Q: What does SG4 give for YScInN3 (space group P3m1)?
A: The lowest zone-center optical phonon frequency (negative if imaginary) is 106.5 cm^-1, the mean high-frequency relative permittivity is 9.424 and the direction-averaged n(0) is 3.070.

Task: estimate the rVV10 result for TiF (titanium monofluoride) (space group R-3m) (pressure: 1.5 GPa).
Answer: theoretical band gap 0.00 eV

Q: What does evGW@r2SCAN give for NaAgCdGeSe4 (space group I-4) (+1% uniaxial strain along [100])?
A: The theoretical band gap is 2.20 eV.

Q: What does PBEsol give for ordered Na0.8Cs0.2I (space group Immm)?
A: The mean high-frequency relative permittivity is 3.325 and the direction-averaged n(0) is 1.823.

Q: What does PET-OMat-S (machine-learned potential) give for ScNi4Sb (space group F-43m) (remark: without LO-TO splitting)?
A: The highest phonon wavenumber at q = 0 (without LO–TO splitting) is 339 cm^-1.

Q: What does HSE06 give for Pt3Rh (space group Pm-3m)?
A: The theoretical band gap is 0.00 eV.

Task: estimate the PBEsol result for Hg3ZnS2Te2 (space group Pmm2).
Answer: lowest zone-center optical phonon frequency (negative if imaginary) 11.87 cm^-1

Q: What does PBEsol give for Pb4SSe2Te (space group R3m)?
A: The formation energy per atom is -0.50 eV per atom.

Q: What does PBEsol give for InAlPAs (space group R3m) (+3% equibiaxial strain in (0001))?
A: The E_strain is 18.63 meV/atom and the avg. in-plane stress (+ = tension) is 4.032 GPa.

Q: What does rVV10 give for rhombohedral bismuth telluride (space group R-3m) (uniaxially strained by -3.6% along [1-100], zero transverse strain) (remark: without LO-TO splitting)?
A: The highest phonon wavenumber at q = 0 (without LO–TO splitting) is 139 cm^-1.
In the lab, unstrained Bi2Te3 (R-3m) shows a highest zone-centre phonon of 137.6 cm⁻¹ (4 K, Raman scattering).

Task: estimate the HSE06 result for LuAuO2 (space group P63/mmc).
Answer: formation energy per atom -2.30 eV per atom

Q: What does HISS give for B2 MnPd (space group Pm-3m) ((110) biaxial strain, ε∥ = +2%, ε⊥ = 0) (remark: not the ground state)?
A: The density of states within about 0.2 eV of the Fermi energy is 0.335 states/eV per atom, the DOS spin polarization near EF is -16.76 %, the largest atomic spin magnetic moment is 4.598 μB, the E_strain is 7.170 meV/atom and the avg. in-plane stress (+ = tension) is 4.219 GPa.
Experiment gives unstrained MnPd (CuAuI type, P4/mmm) an ordered moment of 4.4 μB (for Mn, 298 K, neutron diffraction).